When the (11-20) surface of RuB in P-6m2 is calculated with r²SCAN, the electron work function is 4.29 eV.
When the (10-10) face of NbPd<sub>3</sub> in P6<sub>3</sub>/mmc is calculated with r²SCAN, the electron work function is 4.75 eV.
We ran the study of adsorption in HSE06 (starting from r2SCAN's structures) on the (001) surface of AuHf30SbC15TeBr28 in Cm and found that its HSE06-calculated hydrogen adsorption energy ΔE_H is -0.56 eV.
When SrAl<sub>2</sub>Si<sub>2</sub>C<sub>4</sub> in P4/m is calculated with r2SCANh, the total magnetic moment per atom is 0.00 μB/atom.
In experiments on LaNbO4 (monoclinic fergusonite, C2/c), the band gap is 4.35 eV (powder, UV-vis diffuse reflectance). In experiments on LaNbO4 (monoclinic, C2/c), the density is 5.906 g/cm³ (powder, X-ray density, XRD unit cell). When t-LaNbO<sub>4</sub> is calculated with HSE, the calculated smallest direct gap is 5.93 eV, the mass per unit volume is 5.80 g/cc and the E<sub>compound</sub> − E<sub>competing</sub> phases is -84 meV per atom.
We ran HSE06+D3 on BS in R3m and found that its total magnetic moment per atom is 0.00 μB/atom.
We ran r²SCAN on ZnBe<sub>4</sub>S<sub>5</sub> in Cmc2<sub>1</sub> and found that its electron effective mass for density of states calculations is 1.00 m_e, its valence-band DOS effective mass is 1.66 m_e, its minimum energy separation to the next conduction band for states near the CBM is 0.00 eV, its smallest principal value of the conduction-band effective mass tensor is 0.36 m_e, its effective electron mass m<sub>n</sub>* in the direction of largest mass is 0.87 m_e and its energy of the lowest opposite-spin conduction state above the conduction band minimum is 0.00 eV.
When the (10-10) face of Ca<sub>3</sub>Te<sub>2</sub>Se in P6<sub>3</sub>/mmc is calculated with r2SCAN+rVV10, the surface energy is 0.60 J/m2.